First-principles data

Compound; Symmetry; experiment; Functional; Remark; Result
CdSnAsP; Cc; -; PET-OMat-S (machine-learned potential); -; "modulus of rigidity (Hill average) 26.29 GPa; E_VRH 66.79 GPa; highest Gamma-point phonon wavenumber of the calculated cell 310.9 cm⁻¹; Poisson's ratio from the Hill-averaged bulk and shear moduli 0.270; v_L (polycrystal) 4.076 km/s; v_t (polycrystal) 2.287 km/s"
WVO4; Cmmm; -; MACE-MPA-0 (machine-learned potential); doubtful: it relaxed to a cell whose proportions differ from the given one's by over 8%; "modulus of rigidity (Hill average) 75.18 GPa; E_VRH 198.8 GPa"
diamond cubic Si; Fd-3m; shear modulus = 66.7 GPa (298 K, Voigt-Reuss-Hill average), Young's modulus = 163 GPa (single crystal, listed for {111} crack plane), C11 = 165.8 GPa (cubic, 298 K), C12 = 63.93 GPa (298 K), C44 = 79.62 GPa (single crystal, 300 K), Poisson's ratio = 0.28 (diamond cubic, 300 K, (100) orientation); DFT (LDA); -; "modulus of rigidity (Hill average) 65.30 GPa; E_VRH 159.9 GPa; C11 163.2 GPa; C12 63.46 GPa; C44 78.21 GPa; Poisson's ratio from the Hill-averaged bulk and shear moduli 0.224"
Hf5ZrN6; C2/m; -; MACE-MPA-0 (machine-learned potential); -; "modulus of rigidity (Hill average) 128.7 GPa; E_VRH 333.8 GPa; Poisson's ratio from the Hill-averaged bulk and shear moduli 0.297; v_L (polycrystal) 5.956 km/s; v_t (polycrystal) 3.199 km/s; Debye temperature from elastic wave velocities 467.8 K"
TaNbAsP; Imm2; -; SevenNet-0 (machine-learned potential); -; "modulus of rigidity (Hill average) 60.49 GPa; E_VRH 162.2 GPa; Poisson's ratio from the Hill-averaged bulk and shear moduli 0.340; v_L (polycrystal) 5.202 km/s; v_t (polycrystal) 2.559 km/s; Debye temperature from elastic wave velocities 332.3 K"
Hf2ZrVN4; Cmmm; -; MACE-MPA-0 (machine-learned potential); -; "modulus of rigidity (Hill average) 119.1 GPa; E_VRH 306.6 GPa; highest Gamma-point phonon wavenumber of the calculated cell 506.4 cm⁻¹; E_mix (ref. Hf3VN4 and Zr3VN4, both Cmmm) -4.555 meV per atom; Poisson's ratio from the Hill-averaged bulk and shear moduli 0.287; v_L (polycrystal) 6.216 km/s"
RhIrO4; Pmn21; -; MACE-MPA-0 (machine-learned potential); -; "modulus of rigidity (Hill average) 73.29 GPa; E_VRH 198.2 GPa"
Ga5N2PSbAs; Cm; -; SevenNet-l3i5 (machine-learned potential); -; "modulus of rigidity (Hill average) 21.37 GPa; E_VRH 57.70 GPa; highest Gamma-point phonon wavenumber of the calculated cell 346.9 cm⁻¹; E_mix (ref. Ga5N2PAs2 and Ga5N2PSb2, both Cm) 6.496 meV per atom"
NaLiN2O6; R-3; -; MACE-MPA-0+D3(BJ) (machine-learned potential); -; "modulus of rigidity (Hill average) 20.53 GPa; E_VRH 52.45 GPa; highest Gamma-point phonon wavenumber of the calculated cell 1353 cm⁻¹; E_mix (ref. NaNO3 and LiNO3, both R-3c) 2.769 meV per atom; Poisson's ratio from the Hill-averaged bulk and shear moduli 0.277; v_L (polycrystal) 5.404 km/s"
cubic perovskite CaTiO3; -; CaTiO3 (perovskite, Pnma): shear modulus = 104 GPa, Poisson's ratio = 0.25; DFT-r2SCAN; -; "modulus of rigidity (Hill average) 116.4 GPa; E_VRH 291.2 GPa; C11 372.7 GPa; C12 105.8 GPa; C44 106.3 GPa; Poisson's ratio from the Hill-averaged bulk and shear moduli 0.251"
Hf2Zr2TiAlN6; C2; -; SevenNet-0 (machine-learned potential); -; "modulus of rigidity (Hill average) 117.9 GPa; E_VRH 308.1 GPa; highest Gamma-point phonon wavenumber of the calculated cell 581.0 cm⁻¹; E_mix (ref. HfZrTiN3 and HfZrAlN3, both C2) -2.208 meV per atom; Poisson's ratio from the Hill-averaged bulk and shear moduli 0.307; v_L (polycrystal) 7.013 km/s"
Ir4Ni3PdGe3Si5; Pm; -; PET-OMat-S (machine-learned potential); -; "modulus of rigidity (Hill average) 67.60 GPa; E_VRH 178.8 GPa; highest Gamma-point phonon wavenumber of the calculated cell 419.5 cm⁻¹; E_mix (ref. Ir4Ni4Ge3Si5 and Ir4Pd4Ge3Si5, both Pm) 6.596 meV per atom"
Sn3PbGe2Si2; Fmm2; -; PET-OMAD-S (machine-learned potential); -; "modulus of rigidity (Hill average) 20.40 GPa; E_VRH 53.99 GPa; highest Gamma-point phonon wavenumber of the calculated cell 327.5 cm⁻¹; E_mix (ref. Sn2GeSi and Pb2GeSi, both Pmm2) 7.075 meV per atom"
In2Al3As4Sb; R3m; -; PET-MAD-S 1.6 (machine-learned potential); -; "modulus of rigidity (Hill average) 29.85 GPa; E_VRH 76.67 GPa; C11 104.1 GPa; C12 39.77 GPa; C13 32.53 GPa; C33 115.7 GPa"
SnSi2Ge3; I-4m2; -; DFT-PBE; -; "modulus of rigidity (Hill average) 44.71 GPa; E_VRH 108.6 GPa; C11 130.0 GPa; C12 18.48 GPa; C13 41.04 GPa; C33 109.3 GPa"
BaSrSnTiO6; F-43m; -; rigid-ion Morse (force field); -; "modulus of rigidity (Hill average) 90.58 GPa; E_VRH 228.6 GPa; highest Gamma-point phonon wavenumber of the calculated cell 832.6 cm⁻¹; Poisson's ratio from the Hill-averaged bulk and shear moduli 0.262; v_L (polycrystal) 6.734 km/s; v_t (polycrystal) 3.825 km/s"